First-principles data

| compound | space group | system | functional | remark | result | experiment |
|---|---|---|---|---|---|---|
| ordered chalcopyrite ZnSnP2 | - | - | PBEsol | - | bulk modulus B 73 GPa | bulk modulus = 69.4 GPa (chalcopyrite, 298 K) |
| Al3 Rh4 Zn1 | Im-3m, #229 | - | PBEsol | - | bulk modulus B 212 GPa | - |
| wurtzite BN | - | - | revPBE | - | volume per atom 6.0 Å³ per atom | BN (F-43m): volume = 5.91 Å³/atom (diffraction) |
| Ga1 P1 | - | -0.75% biaxial strain parallel to (001) | r²SCAN | - | volume per atom 20.4 Å³ per atom | unstrained Ga1 P1 (F-43m): volume = 20.24 Å³/atom (diffraction) |
| La3 Li1 | Pm-3m, #221 | - | AM05 | - | bulk modulus B 27 GPa | - |
| Te1 Zn1 | - | - | PBEsol | - | shear modulus (VRH average) 24.18 GPa; E_Hill 62.59 GPa; elastic constant C11 71.59 GPa; elastic constant C12 40.27 GPa; elastic constant C44 32.35 GPa | shear modulus = 23.5 GPa, Young's modulus = 64 GPa (zincblende, isotropic polycrystal average), C11 = 71.3 GPa (cubic), C12 = 40.7 GPa (cubic), C44 = 31.2 GPa (300 K) |
| Al1 Mo1 | Cmmm, #65 | - | PET-OMAD-S (machine-learned potential) | - | volume per atom 14.9 Å³ per atom | - |
| hcp Mg | P63/mmc | - | PBE | - | volume per atom 22.9 Å³ per atom | volume = 23.24 Å³/atom (diffraction) |
| Ni2 Ti3 | P-3m1, #164 | constrained to the Al3Ni2 lattice | PBEsol | - | net magnetic moment μ 0.24 μB/atom | - |
| WC-type NbN | P-6m2 | - | revPBE | doubtful: it includes the strain energy of another functional's geometry | enthalpy of formation -1.21 eV/atom | NbN (phase not stated): formation enthalpy = -237.7 kJ/mol (298 K) |
| C1 N1 Nb2 | P-6m2, #187 | constrained to the Zr2CN lattice | PBE | - | theoretical band-gap energy 0.00 eV | - |
| Nb2CSn MAX phase | P63/mmc, #194 | - | PBE | - | volume per atom 16.0 Å³ per atom | - |